When CaPbSn2O6 [Pmm2] (on the lattice of CaPbZr2O6) is calculated with r2SCAN, the me* is 0.25 m₀.
When B2 AuCd [Pm-3m] (+0.5% biaxial strain in the (110) plane) is calculated with r2SCAN, the ρ is 13.50 g/cm³, the average distance from each atom to its closest neighbor is 2.904 Å, the distance from gold to the closest atom in its first coordination shell is 2.904 Å, the longest Au–neighbour distance in the first coordination sphere is 2.922 Å and the strain perpendicular to the (110) plane is -0.449 %. As measured, unstrained AuCd (trigonal, P31m) has a density of 14.02 g/cm³ (298 K, X-ray density, X-ray diffraction).
We ran r2SCAN on hafnium zirconium selenide (HfZrSe4) [I-4m2, #119] and found that its theoretical bandgap energy is 0.32 eV.
When intermetallic MnCo [Pm-3m, #221] is calculated with MACE-MPA-0 (machine-learned potential), the incompressibility is 180 GPa.
We ran PBEsol on In4CN3 [Pm-3m, #221] (in the Hf4CN3 lattice) and found that its polycrystalline Poisson's ratio ν (Hill average) is 0.295, its polycrystalline P-wave velocity is 6.883 km s⁻¹, its vt (polycrystal) is 3.709 km s⁻¹ and its Debye temperature (elastic) is 545.6 K.
When CsSn2AsBr2 [P-6m2, #187] is calculated with PBE (remark: without LO-TO splitting), the top zone-centre optical mode is 150 cm-1.
When CdZn3SSe3 [R3m, #160] is calculated with Stillinger-Weber (force field), the softest optical mode frequency at q = 0 (negative if unstable) is 113.7 cm-1.
When AgBiO3 (silver bismuthate) [R-3, #148] (under uniaxial strain of +3.6% in the [0001] direction) is calculated with PET-OMat-S (machine-learned potential), the cell volume per atom is 15.7 Å³/atom. When unstrained AgBiO3 (R-3) is measured, the volume is 14.81 Å³/atom (diffraction).
When intermetallic LiMg2Zn [Fm-3m, #225] is calculated with PBE, the cell volume per atom is 18.2 Å³/atom.
When ScInN2 [R-3m] (+3% biaxial strain in the (11-20) plane, other dimensions held) is calculated with PET-OMat-S (machine-learned potential), the softest optical mode frequency at q = 0 (negative if unstable) is 94.18 cm-1.
We ran HSE06 on AuB3O6 [C2, #5] (in the LaB3O6 lattice) and found that its theoretical bandgap energy is 0.00 eV.
We ran PBEsol on Ga6PAs2Sb3 [P3m1, #156] (in the In6PAs2Sb3 lattice) and found that its average distance from each atom to its closest neighbor is 2.652 Å and its Ga-site bond length averaged over the 4 nearest neighbours is 2.717 Å.